DFT results

| crystal | symmetry | case | theory | remark | energy of formation [eV/atom] | experiment |
|---|---|---|---|---|---|---|
| TiWCoAl3 | #38 | - | DFT-PBE | doubtful: it includes the strain energy of another functional's geometry | -0.22 | - |
| HfP2S6 | Fdd2 | - | DFT-r2SCAN | doubtful: it includes the strain energy of another functional's geometry | -0.83 | - |
| Hf2SnSiO8 | Cmm2 | - | PW91 | doubtful: it includes the strain energy of another functional's geometry | -2.72 | - |
| MgIn2SiO6 | #187 | - | PBE+D2 | doubtful: it includes the strain energy of another functional's geometry | -1.91 | - |
| CoCuAl2 | #123 | - | PET-OMat-S (machine-learned potential) | - | -0.41 | - |
| Ag2In | #194 | - | PW91 | doubtful: it includes the strain energy of another functional's geometry | -0.01 | - |
| IrCoNiSi6 | #107 | - | DFT-PBEsol | - | -0.55 | - |
| ordered Sc0.5Al0.5N | #166 | - | DFT (LDA) | - | -1.90 | - |
| ordered Rb0.5Li0.5NbO3 | #146 | - | DFT-PBE | - | -2.57 | - |
| CaSnH4 | #187 | - | DFT (LDA) | - | -0.16 | - |
| ZnNiC2O6 | #148 | - | DFT-PBEsol | doubtful: it includes the strain energy of another functional's geometry | -1.31 | - |
| KAgCl2 | #164 | - | SCAN | - | -1.37 | - |
| Fe3Co4Ni2Sn3 | #164 | - | DFT (LDA) | doubtful: it includes the strain energy of another functional's geometry | 0.03 | - |
| FeHf2NbO8 | Cmm2 | - | WC | doubtful: it includes the strain energy of another functional's geometry | -2.77 | - |
| HfSnS3Se | - | ultrathin sheet | DFT (LDA) | - | -0.94 | - |
| PdNiSi2 | #31 | - | DFT-PBE | doubtful: it includes the strain energy of another functional's geometry | -0.45 | - |
| YTaO4 | #125 | - | DFT (LDA) | doubtful: it includes the strain energy of another functional's geometry | -3.66 | YTaO4 (M' monoclinic, P2/c): formation enthalpy = -2067 kJ/mol (powder, 298 K, oxide melt solution calorimetry with literature oxide enthalpies) |
| La3Co5ZrO14 | P1 | - | PBE+U | - | -2.47 | - |
| ordered W0.25Mo0.75S2 | #8 | - | PET-OMat-S+D3(BJ) (machine-learned potential) | - | -1.00 | - |
| Ga2AlN3 | Cc | - | PBE+D3(BJ) | doubtful: it includes the strain energy of another functional's geometry | -0.86 | - |
| ordered LiTa0.5Nb0.5O3 | #148 | - | optB88-vdW | doubtful: it includes the strain energy of another functional's geometry | -2.92 | - |
| HgTe | F-43m | - | DFT-r2SCAN | doubtful: it includes the strain energy of another functional's geometry | -0.19 | formation enthalpy = -7.6 kcal/mol (298 K) |
| Pt2CuZn | #225 | - | DFT-PBEsol | - | -0.36 | - |
| Ru2IrNi2Al5 | #99 | - | MACE-MPA-0 (machine-learned potential) | - | -0.74 | - |